VO2F (No. 63) by r²SCAN => magnetic moment per atom 0.00 Bohr magnetons per atom
Tl3TaS4 (No. 217) by r2SCAN with spin-orbit coupling => VB-edge spin splitting Δv from r2SCAN 5 meV, Rashba spin-orbit coupling strength at the top of the valence band in r2SCAN 0.20 eV Å, uniaxial share of the spin texture around the valence band maximum, calculated with r2SCAN 100 %, r²SCAN-calculated overall uniaxial share of spin polarisation at the valence band edge 33 %, conduction-band split-off energy (r2SCAN) 0.627 eV
NbMnBe (No. 62) by PBEsol+DMFT at 600 K with a fixed double counting, paramagnetic => DMFT gap in the paramagnetic phase 0.0 eV, DMFT quasiparticle mass enhancement m*/mb 1.9, Sommerfeld constant per formula unit calculated within DMFT 11.5 mJ/(mol K²), largest instantaneous local magnetic moment along one axis from DMFT 2.33 Bohr magnetons, largest persistent on-site moment along one axis in the paramagnetic DMFT solution 1.1 Bohr magnetons
C14 NbCo2 by r²SCAN => volume 13.1 Å³ per atom; vs observed: NbCo2 (Fd-3m): volume 12.95 Å³/atom (diffraction)
WGe2 (I4/mmm), compare: elements by GGA-PBEsol => volume V from the PBE functional revised for solids (PBEsol) 14.91 Å³ per atom, energy of formation ΔEf (GGA-PBEsol) -0.030 eV per atom
CsLiBeTe2 (Cmme) by DD-r2SCANH with spin-orbit coupling => computed band gap Eg 3.43 eV
cristobalite-like GeSe2 (No. 122) by r2SCAN+rVV10 => magnetic moment per atom 0.00 Bohr magnetons per atom
Cu2Sb-type MnAlGe by GGA-PBEsol => maximum magnetic moment on an individual atom 1.72 Bohr magnetons, magnetization 0.47 T, modulus of the electron spin polarization P(EF) 59 %, energy change from FM to the most stable non-FM ordering 7 meV per magnetic atom; vs observed: ordered moment 1.4 μB (powder, for Mn, neutron diffraction), saturation magnetisation 0.369 T (tetragonal, single crystal, 298 K, magnetization curves)
RbZrS2 (No. 194) by r²SCAN => magnetic moment per atom 0.00 Bohr magnetons per atom
Lu3Ga4Al5 (No. 123) by r²SCAN => volumetric mass density 7.24 g/cm^3, formation energy ΔEcp relative to the most competing phases 1 meV atom⁻¹, crystal binding energy relative to isolated atoms 4.00 eV per atom, electronic density of states at the Fermi level N(EF) 0.30 per eV per atom
AgBS2 (No. 122) by r2SCANh => volume 16.1 Å³ per atom
CsAuAs2 (No. 12) by r2SCAN+rVV10 => bulk modulus K 30 GPa
ZrMoBr2Cl6 (No. 3) by r2SCAN+U+rVV10 => maximum magnetic moment on an individual atom 1.36 Bohr magnetons, magnetization 0.00 T, energy change from FM to the most stable non-FM ordering -1.3 meV per magnetic atom
Ba3CuMn2O9 (No. 194) by r²SCAN => magnetic moment per atom 0.00 Bohr magnetons per atom
CrNi3B4 (Cmc21) by r²SCAN => volume 8.1 Å³ per atom
Na2Pt3S4 (No. 166) by HSE => magnetic moment per atom 0.00 Bohr magnetons per atom
NpGa6 (No. 125) by r²SCAN => volumetric mass density 8.08 g/cm^3, formation energy ΔEcp relative to the most competing phases 20 meV atom⁻¹, crystal binding energy relative to isolated atoms 3.31 eV per atom, electronic density of states at the Fermi level N(EF) 0.22 per eV per atom
LiBePO4 (No. 82) by r²SCAN => computed Eg^dir 7.86 eV
K2MnO4 (Cmcm) by r2SCAN+U => volume 17.6 Å³ per atom; vs observed: K2MnO4 (Pnma): volume 16.65 Å³/atom (diffraction)
GdSBr (No. 14) by r2SCAN+D3 => magnetic moment per atom 0.00 Bohr magnetons per atom
Lu2CoSi3 (No. 191) by r²SCAN => shear modulus G 78 GPa, Young's modulus 191 GPa
CsPt2Zn2 (No. 139) by r²SCAN => computed band gap Eg 0.00 eV
NbCo4Pt5 (No. 47), transition: Curie by PBE force theorem => θCW (magnetic force theorem) 978 K, magnon bandwidth W (force theorem) 586 meV, magnon stiffness calculated with the force theorem 494 meV Å²
Cs2NaFe2S4 (C2) by r²SCAN => enthalpy of formation -1.12 eV per atom